DFT results

We ran DFT-PBEsol on Mn substituting for Ni in Fe3Ni in Fm-3m (1 in 8) and found that its near-Fermi-level density of states (DOS, window half-width ≈ 0.4 eV) is 1.087 states/eV per atom, its spin polarisation near the Fermi level is -34.46 % and its highest spin magnetic moment among all atomic sites is 2.684 Bohr magnetons.
Experiment gives PbS (Fm-3m) a volume of 26.15 Å³/atom (diffraction). We ran SevenNet-l3i5 (machine-learned potential) on galena (PbS) in Fm-3m and found that its V/N is 27.1 Å3/atom.
We ran DFT-PBEsol on Ru2SrAs2 in I4/mmm and found that its V/N is 19.0 Å3/atom.
We ran DFT (LDA) on a neutral fluorine vacancy (VF) (1-fold site) in BiF5 (bismuth pentafluoride) in I4/m (24 atoms/cell) and found that its net magnetic moment of the simulation cell (spin only) is 1 Bohr magnetons and its highest spin magnetic moment among all atomic sites is 0.266 Bohr magnetons.
We ran DFT (LDA) on NaCl-type cadmium telluride (remark: doubtful) and found that its near-Fermi-level density of states (DOS, window half-width ≈ 0.4 eV) is 0.390 states/eV per atom.
When ordered WS0.75Se0.75Te0.5 in P3m1 is calculated with r2SCANh, the calculated largest energy gap near the Fermi level is 0.931 eV and the calculated HOMO-LUMO gap is 0.931 eV.
When tin at the niobium position (SnNb) in ordered Ta0.25Nb0.75N in P-6m2 (substituted fraction x = 1/9) is calculated with DFT-PBEsol, the substitutional energy is 5.02 eV.
When Ge2BiSbTe5 in Cm is calculated with DFT-PBEsol (remark: doubtful: it includes the strain energy of another functional's geometry), the formation energy from the elements is -0.07 eV atom⁻¹.
We ran DFT-PBE on Ga6P3SbAs2 in C2 and found that its Vickers hardness (empirical model) is 6.451 GPa, its vL (polycrystal) is 5.096 km/s, its polycrystalline shear wave velocity is 3.022 km/s and its Debye temperature (elastic) is 349.6 K.
When a neutral tungsten vacancy (VW) in TaWN2 in P-6m2 (36 atoms/cell) is calculated with DFT-r2SCAN, the near-Fermi-level density of states (DOS, window half-width ≈ 0.4 eV) is 0.176 states/eV per atom.
We ran DFT-PBE on the (010) surface of PdNiSi2 in P21/m (10.2 Å film) and found that its E_vac − EF is 4.67 eV.
We ran HSE06@PBE on the (001) surface of rock-salt CaO in Fm-3m (9.6 Å film) and found that its ionization potential is 5.30 eV.
We ran PET-OMat-S (machine-learned potential) on a neutral aluminum vacancy (VAl) in a sheet of AlN (aluminum nitride) (supercell size: 32 atoms, chemical potential limit: N-rich) and found that its E_form is 7.71 eV.
When CuPt-ordered GaP0.5As0.5 is calculated with r2SCAN+rVV10, the V/N is 21.3 Å3/atom.
We ran DFT-PBEsol on the NiCuSeTe(11-20) surface in R3m (film thickness 3.7 Å) and found that its surface energy per unit area is 0.40 J m-2.
When aluminum at the germanium position (AlGe) (site 3 of 3) in a sheet of GeAs (germanium arsenide) (8.33% Al doping) is calculated with DFT-PBEsol, the E_vac − EF is 5.30 eV.
In the lab, bulk BiSbSe2Te (alloy, R-3m) shows a band gap of 0.16 eV (300 K, onset of infrared transmittance). We ran r2SCAN+D4 on a two-dimensional (2D) nanosheet of BiSbSe2Te in R3m (thickness of 3 layers) and found that its calculated lowest direct band-gap energy E_dir is 0.695 eV.
When the ε-dititanium nitride(001) surface in P42/mnm (film thickness 6.1 Å) is calculated with DFT-PBE, the mean distance to the closest neighbouring atom is 1.981 Å, the vertical distance between the film's topmost and bottommost nuclei is 4.517 Å and the shortest interatomic distance is 1.893 Å.
We ran DFT-PBEsol on the tetragonal hafnium oxide(100) surface (film thickness 10.8 Å) (remark: doubtful: it includes the strain energy of another functional's geometry) and found that its surface energy per unit area is 1.15 J m-2.
We ran DFT-PBE on the Ta2Se(100) surface in P4/nmm (film thickness 5.0 Å) and found that its near-Fermi-level density of states (DOS, window half-width ≈ 0.2 eV) is 0.691 states/eV per atom.
When the PtSn3Te8(10-10) surface in P-3m1 (film thickness 11.1 Å) is calculated with DFT-PBE, the mean distance to the closest neighbouring atom is 2.875 Å, the vertical distance between the film's topmost and bottommost nuclei is 10.90 Å and the shortest interatomic distance is 2.699 Å.
When boron at the silicon position (BSi) in alpha-cristobalite silica (substituted fraction x = 1/8) is calculated with DFT-PBE, the net magnetic moment of the simulation cell (spin only) is 1 Bohr magnetons and the highest spin magnetic moment among all atomic sites is 0.139 Bohr magnetons.
We ran DFT-PBEsol on nitrogen at the oxygen position (NO) (3-fold site) in ZrO2 (zirconia) in Pnma (12.5% N doping) and found that its a is 7.678 Å, its lattice constant b is 3.439 Å, its length of lattice vector c is 5.419 Å, its ⟨dNN⟩ (dopant site, 3-fold coordination) is 2.135 Å and its atomic volume change ΔΩ/Ω0 is 1.131 %.
We ran DFT-PBEsol on substitutional silver (AgAu) in Au (gold) (substituted fraction x = 1/27) (remark: doubtful) and found that its near-Fermi-level density of states (DOS, window half-width ≈ 0.4 eV) is 0.337 states/eV per atom.